Simulation summary

formula & symmetry & system & functional & result & measured \\
\hline
C2MoSi & P-4m2, No. 115 & - & SevenNet-0 (machine-learned potential) & bulk modulus 188 GPa & - \\
Al2AsSb & P-4m2, No. 115 & (001)-plane biaxial strain: +0.75% & PBE+D3(BJ) & mean electron effective mass 0.13 m_e & - \\
rock salt BaO & - & - & GGA-PBEsol & hole mass (harmonic mean over directions) 0.962 m_e; shear modulus (Hill average) 37.63 GPa; Young's modulus (Hill average) 97.26 GPa; elastic constant C11 136.0 GPa; elastic constant C12 49.03 GPa & shear modulus 36.79 GPa (rock salt, 296 K, adiabatic, Hill average of single-crystal constants, ultrasonic pulse), C11 126.1 GPa (experimental value quoted from Madelung's handbook), C12 50 GPa \\
c-BP & - & at a pressure of 8 GPa & TPSS & hole mass (harmonic mean over directions) 0.288 m_e & - \\